First-principles data

PET-OMat-S (machine-learned potential) predicts that the Te_Sb defect in lithium strontium antimonide LiSrSb in Pnma (1 in every 8 substituted) has an energy of substitution of -0.48 eV.
DFT-PBEsol gives the Al_Ge defect (site 2 of 3) in ordered Ge1.5Si1.5N4 in Pm (1 in every 6 substituted) (remark: doubtful) a total magnetic moment per cell of 0.003 μ_B and a highest spin moment of any atom of 0.001 μ_B.
DFT-PBEsol predicts that zinc-blende GaSb in F-43m (remark: doubtful: the k-mesh, or the interpolation on it, may be too coarse) has a polycrystalline shear modulus in the Voigt-Reuss-Hill approximation of 20.93 GPa, an E_Hill of 54.22 GPa, a c11 of 70.17 GPa, a c12 of 31.16 GPa, a c44 of 21.93 GPa and a ν_H of 0.295. When GaSb (F-43m) is measured, the shear modulus is 34.2 GPa (isotropic average of measured elastic constants), the Young's modulus is 76 GPa (cubic, 298 K), the C11 is 88.34 GPa (single crystal, 300 K), the C12 is 40.4 GPa (ZnS type, single crystal, adiabatic), the C44 is 43.3 GPa (cubic, 298 K) and the Poisson's ratio is 0.3 (sphalerite).
DFT-PBEsol predicts that the neutral V_Br defect in ordered KBr0.75Cl0.25 in Im-3m (32 atoms per supercell) has a total magnetic moment per cell of 1 μ_B and a highest spin moment of any atom of 0.016 μ_B.
DFT-r2SCAN predicts that In2SiGeO7 in Imma has a conduction-band effective mass of 0.27 m0.
DFT-PBE gives the neutral V_Te defect in ordered GeS0.5Te0.5 in Cm (-2% equibiaxial strain in (100) ∥ {0001}_hex, supercell size: 36 atoms, pure elemental reservoirs) (remark: doubtful: it includes the strain energy of another functional's geometry) a formation enthalpy of 1.78 eV.
r²SCAN+rVV10 gives intermetallic CaPb3 in Pm-3m a calculated E_gap of 0.00 eV. Measurements on it find a band gap of 0 eV (L1_2, a metal, no gap).
r²SCAN+rVV10 gives an isolated sheet of hafnium tin sulfide HfSn4S10 in C2/m (layer count 2) (remark: doubtful: the k-mesh, or the interpolation on it, may be too coarse) a calculated E_gap of 1.40 eV.
DFT-PBEsol predicts that the (010) surface of TlVO3 in Pbcm (16.4 Å film) has a mean distance to the closest neighbouring atom of 1.889 Å, a vertical distance between the film's topmost and bottommost nuclei of 15.77 Å and a separation of the closest pair of atoms of 1.607 Å.
PET-MAD-S 1.6 (machine-learned potential) gives ZnTe (zinc telluride) a mean atomic volume of 28.5 A^3/atom. As measured, ZnTe (F-43m) has a volume of 28.22 Å³/atom (diffraction).
DFT-PBEsol gives the Sb_Si defect in SiO2 (silicon dioxide) in Pna21 (Sb doping level: 25%) a lattice parameter a of 5.035 Å, a b lattice parameter of 7.670 Å, a unit-cell parameter c of 5.041 Å, a ⟨d_NN⟩ (dopant site, 4-fold coordination) of 1.984 Å and a ΔV/V (per-atom volumes) of 5.801 %.
HSE06@PBE gives the neutral V_O defect (site 2 of 6) in magnesium zinc oxide MgZn2O3 in P1 (24 atoms per supercell) a calculated largest energy gap near the Fermi level of 2.219 eV and a calculated occupied-unoccupied gap of 2.219 eV. Experiment gives MgZn2O3 (alloy, P63mc) a band gap of 3.99 eV (film, optical transmission).
PBE+D3(BJ) predicts that an isolated sheet of Sb2S3 (antimony(III) sulfide) in R-3m (1 ML) has an E_vac − E_VBM of 5.81 eV.
TPSS predicts that a neutral B interstitial in GaBSb2 in P-4m2 (32-atom cell, from the pure elements) (remark: doubtful: it includes the strain energy of another functional's geometry) has a formation enthalpy of 1.98 eV.
DFT-PBEsol gives BiSb3Se2Te4(010) surface in Cm (8.4 Å thin film) a surface formation energy of 0.38 J/m2.
mBJ predicts that Si substituting for Ga in GaAl3PAs3 in R3m (1 in 4) (remark: doubtful: the moment doesn't fit the electron count, so bands are partly filled on this k-mesh) has a total magnetic moment per cell of 0.761 μ_B and a highest spin moment of any atom of 0.061 μ_B.
PET-OMAD-S (machine-learned potential) gives the neutral V_N defect (next to 1 Nb and 4 Ti) in TiNbCN in P-6m2 (36-atom cell, μ_i = μ_i(pure element)) a formation enthalpy of 3.47 eV.
DFT-PBEsol predicts that ordered W0.25Mo0.75(0001) surface in R-3m (5.5 Å thin film) has a N(E) within ~0.2 eV of E_F of 1.109 states/eV per atom.
DFT-PBEsol predicts that the Sn_Al defect in LiAl (lithium aluminide) in R-3m (+2% biaxial strain in the (111) plane, 1/16 doping) (remark: doubtful) has a N(E) within ~0.4 eV of E_F of 0.215 states/eV per atom.
PBEsol+D3(BJ) gives a neutral As vacancy (next to 1 Ga and 3 In) in InGa2Al2As5 in Cm (30-atom cell) a calculated largest energy gap near the Fermi level of 0.447 eV and a calculated occupied-unoccupied gap of 0.000 eV.
DFT-PBE predicts that the Pb_Pt defect (8-fold site) in intermetallic MnFe2Pt in Pmm2 (Pb doping level: 25%) has a lattice parameter a of 3.553 Å, a b lattice parameter of 3.995 Å, a unit-cell parameter c of 7.836 Å, a ⟨d_NN⟩ (dopant site, 8-fold coordination) of 2.718 Å and a ΔV/V (per-atom volumes) of 3.557 %.
AM05 gives ordered Rb0.25Na0.75F in Pm-3m a θ_D from elastic constants of 364.6 K.
PET-OMat-S (machine-learned potential) gives intermetallic RbKTl4Bi2 in R-3m a polycrystalline shear modulus in the Voigt-Reuss-Hill approximation of 3.16 GPa, an E_Hill of 9.03 GPa, a c11 of 28.00 GPa, a c12 of 19.35 GPa, a c13 of 18.23 GPa and a c33 of 27.00 GPa.
DFT-PBEsol gives MnP-type nickel monosilicide(100) surface in Pnma (7.6 Å thin film) a surface formation energy of 2.42 J/m2.
DFT-PBEsol gives the neutral Al_i defect in intermetallic WAl12 in Im-3 (26 atoms per supercell) a maximum host-atom displacement of 0.607 Å.
DFT-PBEsol predicts that the (10-10) surface of TaNbN2 in P-3m1 (10.0 Å film) has a N(E) within ~0.2 eV of E_F of 0.377 states/eV per atom.
PBE+D3(BJ) gives Sn substituting for Bi (next to 6 S) in Bi2Sb2S3Te3 in Cm (1 in 6) a lattice parameter a of 7.134 Å, a b lattice parameter of 4.123 Å, a unit-cell parameter c of 19.09 Å, a ⟨d_NN⟩ (dopant site, 6-fold coordination) of 2.823 Å and a ΔV/V (per-atom volumes) of -1.091 %.
optB88-vdW predicts that a neutral Li interstitial in InP in I-4m2 (under +2% of biaxial strain in the (001) plane, 32-atom cell) has a calculated largest energy gap near the Fermi level of 0.332 eV and a calculated occupied-unoccupied gap of 0.000 eV. In experiments on undoped InP (F-43m), the band gap is 1.35 eV (300 K).
DFT-PBE gives the (111) surface plane of NiSi2 (nickel disilicide) in Fm-3m (15.7 Å thin film) a workfunction of 4.60 eV. Experimentally, NiSi2 (Fm-3m) has a work function of 5.03 eV.
DFT-r2SCAN gives the (001) surface plane of SeS (selenium monosulfide) in P4/mmm (16.5 Å thin film) (remark: doubtful: it includes the strain energy of another functional's geometry) a surface formation energy of -0.01 J/m2.
DFT-r2SCAN gives intermetallic BaSn3(0001) surface in P63/mmc (10.8 Å thin film) a calculated E_gap of 0.00 eV. In experiments on bulk BaSn3 (P63/mmc), the band gap is 0 eV (metallic, no gap).
DFT-PBEsol predicts that intermetallic Mn2Fe5Co in C2/m has a mean atomic volume of 10.8 A^3/atom.